DFT results

SrCa3Ag6In2 in Pm | PET-OMat-S (machine-learned potential) | G$_H$: 13.89 GPa | VRH Young's modulus: 37.69 GPa | highest Γ-point phonon frequency of the simulation cell: 171.6 cm⁻¹ | excess enthalpy over a mechanical mixture of Cm Sr$_2$Ag$_3$In and Cm Ca$_2$Ag$_3$In: 2.933 meV per atom | Poisson's ratio (Voigt–Reuss–Hill average): 0.357 | isotropic aggregate V$_P$: 3.248 km s⁻¹
Ti$_2$Pt$_2$S$_6$TeSe in Cm, No. 8, same cell size and shape as Sn$_2$Pt$_2$S$_6$TeSe | HSE06+D3(BJ) | calculated band gap: 0.5 eV
PbGe2Si7 in R3m | PBEsol (remark: without LO-TO splitting) | top zone-centre optical mode: 476 cm⁻¹
Cu$_2$GaBSe$_4$ in I-4, No. 82 | LAK (remark: doubtful: it includes the strain energy of another functional's geometry) | formation energy from the elements: -0.4 eV per atom
Ta$_2$Ge in I4/mmm, No. 139 | r²SCAN | e-ph resistivity at 300 K (I ∥ ab): 21.21 uOhm cm | 300 K lattice-scattering resistivity along c: 14.53 uOhm cm | λ$_e$-ph: 0.359 | electronic mean free path at T = 300 K: 7.846 nm [measured: Ta2Ge (phase not stated): resistivity = 330 μΩ cm (298 K)]
Ga$_3$PAsSb in P3m1, No. 156 | r²SCAN | V/N: 24 Å³ per atom
SnWS$_2$Te$_2$ in P-6m2, No. 187 | rVV10 (remark: without LO-TO splitting) | top zone-centre optical mode: 320 cm⁻¹
VW$_2$MoSi$_8$ in Cmmm, No. 65 | r²SCAN | electrical resistivity at 300 K: 25 uOhm cm
LaOsSi$_3$ in I4mm, No. 107, -3% equibiaxial strain in (001) | PET-OMat-S (machine-learned potential) | lowest optical phonon frequency at Γ (imaginary shown as negative): 119.0 cm⁻¹
Lu$_2$Sc$_2$N$_2$O$_3$ in Cm, No. 8 | r²SCAN+D3(BJ)-ATM | calculated band gap: 2.2 eV
Ba$_2$Ir$_2$RhAuB$_4$ in C222, No. 21 | PBEsol | B$_0$: 102 GPa
SrCa2N2 in P-3m1 | r²SCAN | lattice parameter a: 3.973 Å | length of lattice vector c: 6.748 Å | mass per unit volume: 3.524 g/cm^3 | average nearest-neighbor distance ⟨d$_{NN}$⟩: 2.481 Å
VW in Fd-3m, on the lattice of TaW | HSE06 | calculated band gap: 0.0 eV
MoSSe in P2$_1$/m, No. 11 | rVV10 (remark: without LO-TO splitting) | top zone-centre optical mode: 425 cm⁻¹ [measured: MoSSe (Janus 2H-type monolayer, P3m1): highest zone-centre phonon = 444 cm⁻¹ (monolayer, 10 K, Raman)]
YLuV$_2$O$_8$ in I-4, No. 82 | SevenNet-0 (machine-learned potential) (remark: without LO-TO splitting) | top zone-centre optical mode: 788 cm⁻¹
In$_3$AlAsSb$_3$ in R3m, No. 160 | PBEsol | B$_0$: 48 GPa
ScGaTe$_3$ in Cmc2$_1$, No. 36 | HSE06+D3(BJ) | calculated minimum direct energy gap: 0.808 eV | harmonic average of the effective mass of holes over crystal directions: 0.268 m0
magnesium boron nitride in P4/mmm, No. 123 | rMS-RPBEl (remark: doubtful) | harmonic average of the effective mass of holes over crystal directions: 0.801 m0
Mg$_2$ZnCd$_3$Se$_2$Te$_4$ in C2, No. 5 | MVS | m$_e$*: 0.20 m0
Cs2AgYCl6 in Fm-3m | HSE06 | calculated band gap: 5.4 eV
ScIr3 in Pm-3m, on the lattice of VIr3 | HSE06 | density of electronic states g(E) within roughly 0.2 eV on either side of the Fermi level: 0.638 states/eV per atom | ⟨v$_F$⟩: 6.101 10⁵ m/s
Ag$_2$CdHfSe$_2$Te$_2$ in Fmm2, No. 42 | MACE-MPA-0 (machine-learned potential) | lowest optical phonon frequency at Γ (imaginary shown as negative): 30.84 cm⁻¹
V5Al in Cmmm, at 15 GPa | HSE06 (remark: without LO-TO splitting) | top zone-centre optical mode: 434 cm⁻¹
TiNi$_2$ in Fd-3m, No. 227, +1.6% uniaxial strain parallel to [001] | HSE06 | density of electronic states g(E) within roughly 0.2 eV on either side of the Fermi level: 0.549 states/eV per atom | ΔE vs. the undeformed cell: 2.177 meV per atom | uniaxial normal stress (compression negative): 3.548 GPa
tantalum monoxide in P4/nmm, No. 129, +2.4% uniaxial strain parallel to [001] | LDA | density of electronic states g(E) within roughly 0.2 eV on either side of the Fermi level: 0.614 states/eV per atom | ⟨v$_F$⟩: 4.141 10⁵ m/s | ΔE vs. the undeformed cell: 5.091 meV per atom | uniaxial normal stress (compression negative): 5.508 GPa
Mg5SeTe4 in I-4m2, on the lattice of Mg5STe4 | PBEsol | lowest optical phonon frequency at Γ (imaginary shown as negative): 35.61 cm⁻¹ | average high-frequency dielectric constant: 5.514 | directionally averaged long-wavelength refractive index: 2.348 | birefringence n$_∥$ − n$_⊥$ relative to the optic axis: 0.001
Pb$_4$HgSe$_3$Te$_2$ in R3m, No. 160 | PBEsol | lowest optical phonon frequency at Γ (imaginary shown as negative): 30.86 cm⁻¹
ScRhPdCd in F-43m, No. 216, same cell size and shape as ScRhNiCd | PBEsol | density of electronic states g(E) within roughly 0.2 eV on either side of the Fermi level: 0.529 states/eV per atom | ⟨v$_F$⟩: 3.785 10⁵ m/s
CaY$_3$ in P-6m2, No. 187 | OFR2 | V/N: 34 Å³ per atom
VCu2Al in Fm-3m | r²SCAN | formation energy from the elements: -0.1 eV per atom
TlFeB$_2$O$_6$ in R-3, No. 148 | PBEsol (remark: not the ground state) | B$_0$: 155 GPa
CsKTiF$_6$ in P312, No. 149, same cell size and shape as CsKZrF$_6$ | WC | calculated band gap: 5.1 eV